Simulation summary

PET-MAD-S 1.6 (machine-learned potential) predicts that Ag8Cd (space group I4/mmm) has a bulk modulus B0 of 83 GPa.

PET-OMAD-S (machine-learned potential) predicts that SnGe3Te4 (space group Pmmm) has a bulk modulus B0 of 47 GPa. In experiments on SnGe3Te4 (alloy, R3m), the bulk modulus is 34 GPa (resonant ultrasound spectroscopy at room temperature).

PBEsol predicts that Ta6Ni7 (space group R-3m) has a bulk modulus B0 of 238 GPa.

MACE-MPA-0 (machine-learned potential) gives Cr5Au3 (space group P4/mmm) a bulk modulus B0 of 113 GPa.

PET-MAD-S 1.6 (machine-learned potential) gives LiIn2BiSe2 (space group I-4m2) a bulk modulus B0 of 34 GPa.

MACE-MPA-0 (machine-learned potential) gives Mg3GeO (space group Pm-3m) a bulk modulus B0 of 79 GPa.

MACE-MPA-0 (machine-learned potential) gives ScNbCu4Ga2 (space group P4/mmm) a bulk modulus B0 of 102 GPa.

MACE-MPA-0+D3(BJ) (machine-learned potential) predicts that SrNiSO6 (space group P312) has a bulk modulus B0 of 114 GPa.

PBEsol gives HfIrAu (space group Cmcm) a bulk modulus B0 of 204 GPa.

MACE-MPA-0 (machine-learned potential) predicts that Ru5Ir2Ni (space group R-3m) has a bulk modulus B0 of 316 GPa.

PET-MAD-S 1.6 (machine-learned potential) gives SrMgSb (space group I4/mmm) a bulk modulus B0 of 38 GPa.

MACE-MPA-0 (machine-learned potential) predicts that Pt3Si (space group Pm-3m) has a bulk modulus B0 of 253 GPa.

rVV10 predicts that FePdSb (space group P4/nmm) has a bulk modulus B0 of 102 GPa.

MACE-MPA-0 (machine-learned potential) gives MgZn4S4Te (space group I-4m2) a bulk modulus B0 of 58 GPa.

PBEsol predicts that Nb3CrAl2Ge2 (space group P3m1) (remark: not the ground state) has a bulk modulus B0 of 150 GPa.

SevenNet-l3i5 (machine-learned potential) gives Ba7Y3O2 (space group Cmmm) (fixed Ba7In3O2 cell) a bulk modulus B0 of 27 GPa.

SevenNet-0 (machine-learned potential) predicts that LiNbO3-type MgTiO3 has a bulk modulus B0 of 151 GPa. Experimentally, MgTiO3 (R-3) has a bulk modulus of 161 GPa (single crystal, high-pressure single-crystal X-ray diffraction).

MACE-MPA-0 (machine-learned potential) predicts that RhSn2 (space group Fm-3m) has a bulk modulus B0 of 86 GPa.

HSE06 predicts that PdCu2Zn2 (space group R-3m) has a bulk modulus B0 of 122 GPa.

PBEsol gives V3AlN2 (space group P63/mmc) a bulk modulus B0 of 223 GPa.

MACE-MPA-0 (machine-learned potential) gives Cu5Zn2Ga (space group I4/mmm) a bulk modulus B0 of 115 GPa.

MACE-MPA-0 (machine-learned potential) gives Ni9AuSn2 (space group P4/mmm) a bulk modulus B0 of 168 GPa.

PET-OMat-S (machine-learned potential) predicts that Fe2PtPd (space group Pmmm) has a bulk modulus B0 of 43 GPa.

SG4 predicts that Mg2SnTe4 (space group I-42m) has a bulk modulus B0 of 19 GPa.